Crystal  Space group  System  Theory  Volume per atom [Å^3/atom]  experiment
Ca4TaNbN6  C2  -  rVV10  13.3  -
full-Heusler ScCo$_2$Sn  -  20 GPa  r2SCAN meta-GGA  13.2  ScCo2Sn (Fm-3m) at ambient pressure: volume = 14.81 Å³/atom (diffraction)
Ag$_2$TeF$_6$  P$\bar{3}$1m, #162  -  AM05  16.3  -
Ca$_3$Sn$_2$GeTe$_6$  P1, #1  -  DFT (PBEsol)  30.6  -